{"compound": "Sc2C (discandium carbide)", "space_group": "P-3m1, #164", "method": "DFT-r2SCAN", "remark": "The state that began with all its spins parallel has moments of quite other sizes, and lies 26 meV per spin above this order in r2SCAN, which is far more than in the model. So its spins don't follow the model, and none of these values can be relied on", "Néel point [K]": 106, "MFA critical temperature Tc [K]": 122, "TCW [K]": 37, "magnon bandwidth [meV]": 345}
{"compound": "V3Au2", "space_group": "I4/mmm, #139", "method": "DFT-r2SCAN", "Néel point [K]": 549, "MFA critical temperature Tc [K]": 980, "TCW [K]": 182, "magnon bandwidth [meV]": 503, "max. magnon speed [km s⁻¹]": 67}
{"compound": "Zr4FeAl", "space_group": "P4/mcc, #124", "method": "DFT-r2SCAN", "Néel point [K]": 291, "MFA critical temperature Tc [K]": 616, "TCW [K]": 556, "magnon bandwidth [meV]": 462}
{"compound": "Mn4Te3Se", "space_group": "P-6m2", "method": "DFT-r2SCAN", "Néel point [K]": 375, "MFA critical temperature Tc [K]": 501, "TCW [K]": -566, "magnon bandwidth [meV]": 58, "max. magnon speed [km s⁻¹]": 26, "smallest spin wave velocity [km s⁻¹]": 17}
{"compound": "Ti5CoSb3", "space_group": "P63/mcm", "method": "DFT-r2SCAN", "remark": "With all its spins parallel, the crystal lies 4.5 meV per spin above this order in r2SCAN, which is far less than in the model. So its spins don't follow the model, and none of these values can be relied on", "Néel point [K]": 167, "TCW [K]": -85}
{"compound": "YbMn4Al8", "space_group": "I4/mmm, #139", "method": "DFT-r2SCAN", "remark": "With all its spins parallel, the crystal lies 24 meV per spin above this order in r2SCAN, which is far less than in the model. So its spins don't follow the model, and none of these values can be relied on", "Néel point [K]": 461, "MFA critical temperature Tc [K]": 776, "TCW [K]": -731, "magnon bandwidth [meV]": 269, "max. magnon speed [km s⁻¹]": 96, "smallest spin wave velocity [km s⁻¹]": 35}
{"compound": "V3Pd2", "space_group": "I4/mmm", "method": "DFT-r2SCAN", "remark": "The state that began with all its spins parallel has lost its moments, and lies 16 meV per spin above this order in r2SCAN, which is far less than parallel spins do in the model. So its spins don't follow the model, and none of these values can be relied on", "Néel point [K]": 335, "TCW [K]": -343, "max. magnon speed [km s⁻¹]": 66}
{"compound": "ZnFeIrO6", "space_group": "P-31c, #163", "method": "DFT-r2SCAN", "Néel point [K]": 72, "MFA critical temperature Tc [K]": 125, "TCW [K]": -163, "magnon bandwidth [meV]": 97, "max. magnon speed [km s⁻¹]": 20, "smallest spin wave velocity [km s⁻¹]": 8.4}
{"compound": "Sr2La2CuMnO8", "space_group": "C2/m, #12", "method": "DFT-r2SCAN", "Néel point [K]": 139, "MFA critical temperature Tc [K]": 380, "TCW [K]": -151, "magnon bandwidth [meV]": 386, "max. magnon speed [km s⁻¹]": 30}
{"compound": "Hf3Fe2Ru", "space_group": "P4/mmm, #123", "method": "DFT-r2SCAN", "Néel point [K]": 430, "magnon bandwidth [meV]": 375, "max. magnon speed [km s⁻¹]": 73}
{"compound": "Zr2WCo3", "space_group": "R-3m, #166", "method": "DFT-r2SCAN", "Néel point [K]": 334, "TCW [K]": 194}
{"compound": "ScZrIn2", "space_group": "Cmmm", "method": "DFT-r2SCAN", "Néel point [K]": 116, "MFA critical temperature Tc [K]": 280, "TCW [K]": 237}
{"compound": "NbFeSi", "space_group": "Pnma, #62", "method": "DFT-r2SCAN", "Néel point [K]": 549, "MFA critical temperature Tc [K]": 974, "TCW [K]": 554, "magnon bandwidth [meV]": 407, "max. magnon speed [km s⁻¹]": 35, "smallest spin wave velocity [km s⁻¹]": 18}
{"compound": "Li3OsO4", "space_group": "P2/c, #13", "method": "DFT-r2SCAN", "Néel point [K]": 41, "MFA critical temperature Tc [K]": 104, "TCW [K]": -183, "magnon bandwidth [meV]": 19, "max. magnon speed [km s⁻¹]": 6.3, "smallest spin wave velocity [km s⁻¹]": 4.5}
{"compound": "EuTl3", "space_group": "Pm-3m, #221", "observed": "EuTl3 (phase not stated): Néel temperature = 6.5 K (in 6.5 kOe field, magnetic measurements)", "method": "r2SCAN+U", "Néel point [K]": 28, "MFA critical temperature Tc [K]": 39, "TCW [K]": -30}
{"compound": "CaY2Sc", "space_group": "P4/mmm, #123", "method": "DFT-r2SCAN", "Néel point [K]": 403, "MFA critical temperature Tc [K]": 523, "smallest spin wave velocity [km s⁻¹]": 97}
{"compound": "Ti2Mn", "space_group": "Cmcm, #63", "method": "DFT-r2SCAN", "remark": "The state that began with all its spins parallel has moments of quite other sizes, and lies 60 meV per spin above this order in r2SCAN, which is far more than in the model. So its spins don't follow the model, and none of these values can be relied on", "Néel point [K]": 221, "magnon bandwidth [meV]": 294, "max. magnon speed [km s⁻¹]": 28, "smallest spin wave velocity [km s⁻¹]": 16}
{"compound": "BaMn2V2O8", "space_group": "I41/acd, #142", "observed": "Néel temperature = 37 K (for Mn, of the Mn moments)", "method": "DFT-r2SCAN", "Néel point [K]": 62, "MFA critical temperature Tc [K]": 246, "TCW [K]": -250, "magnon bandwidth [meV]": 25, "max. magnon speed [km s⁻¹]": 7.8, "smallest spin wave velocity [km s⁻¹]": 3.4}
{"compound": "Na4NiRuO6", "space_group": "C2, #5", "method": "DFT-r2SCAN", "Néel point [K]": 97, "MFA critical temperature Tc [K]": 187, "TCW [K]": 29, "magnon bandwidth [meV]": 94, "max. magnon speed [km s⁻¹]": 11, "smallest spin wave velocity [km s⁻¹]": 3.9}
{"compound": "Ti3Co2Zn3", "space_group": "P-62m", "method": "DFT-r2SCAN", "Néel point [K]": 179, "MFA critical temperature Tc [K]": 279, "magnon bandwidth [meV]": 278, "max. magnon speed [km s⁻¹]": 65, "smallest spin wave velocity [km s⁻¹]": 27}
{"compound": "CaCo2GeP", "space_group": "I4mm, #107", "method": "DFT-r2SCAN", "remark": "With all its spins parallel, the crystal lies 2.9 meV per spin above this order in r2SCAN, which is far less than in the model. So its spins don't follow the model, and none of these values can be relied on", "Néel point [K]": 87, "MFA critical temperature Tc [K]": 132, "TCW [K]": -23, "magnon bandwidth [meV]": 217, "max. magnon speed [km s⁻¹]": 85}
{"compound": "Ba2Ru3O8", "space_group": "C2/m, #12", "method": "DFT-r2SCAN", "Néel point [K]": 140, "TCW [K]": -246, "max. magnon speed [km s⁻¹]": 38}
{"compound": "VInSn4", "space_group": "P4/mcc, #124", "method": "DFT-r2SCAN", "remark": "The state that began with all its spins parallel has lost its moments, and lies 100 meV per spin above this order in r2SCAN, which is far less than parallel spins do in the model. So its spins don't follow the model, and none of these values can be relied on", "Néel point [K]": 740}
{"compound": "FeVSe2", "space_group": "P21/c, #14", "method": "DFT-r2SCAN", "Néel point [K]": 679, "magnon bandwidth [meV]": 575, "max. magnon speed [km s⁻¹]": 19, "smallest spin wave velocity [km s⁻¹]": 3.5}
{"compound": "RbMn3AlO8", "space_group": "Cm", "method": "r2SCAN+U", "Néel point [K]": 49, "TCW [K]": 23, "max. magnon speed [km s⁻¹]": 2.2}
{"compound": "HfFeGa5", "space_group": "P4/mmm", "method": "DFT-r2SCAN", "Néel point [K]": 534, "max. magnon speed [km s⁻¹]": 130, "smallest spin wave velocity [km s⁻¹]": 100}
{"compound": "LiNiPt2", "space_group": "Cmmm", "method": "DFT-r2SCAN", "Néel point [K]": 278, "MFA critical temperature Tc [K]": 323, "TCW [K]": 131}
{"compound": "pyrophanite (MnTiO3)", "space_group": "R-3", "observed": "Néel temperature = 64 K (ilmenite), Curie-Weiss temperature = -219 K (I, magnetic susceptibility), highest magnon energy = 10.7 meV (at 2 K, by inelastic neutron scattering)", "method": "DFT-r2SCAN", "Néel point [K]": 73, "MFA critical temperature Tc [K]": 142, "TCW [K]": -190, "magnon bandwidth [meV]": 14, "max. magnon speed [km s⁻¹]": 5.1, "smallest spin wave velocity [km s⁻¹]": 2.3}
{"compound": "CaMoO3", "space_group": "P-1", "method": "DFT-r2SCAN", "Néel point [K]": 330, "MFA critical temperature Tc [K]": 427, "TCW [K]": -194, "magnon bandwidth [meV]": 169, "max. magnon speed [km s⁻¹]": 41}
{"compound": "Ti2Mn2Ir2GaAl", "space_group": "C222, #21", "method": "DFT-r2SCAN", "Néel point [K]": 475}
{"compound": "Sc2MnInC", "space_group": "P4/mmm, #123", "method": "DFT-r2SCAN", "Néel point [K]": 1010, "TCW [K]": -223, "smallest spin wave velocity [km s⁻¹]": 51}
{"compound": "CsMnAs", "space_group": "P4/nmm, #129", "method": "DFT-r2SCAN", "Néel point [K]": 322, "max. magnon speed [km s⁻¹]": 31}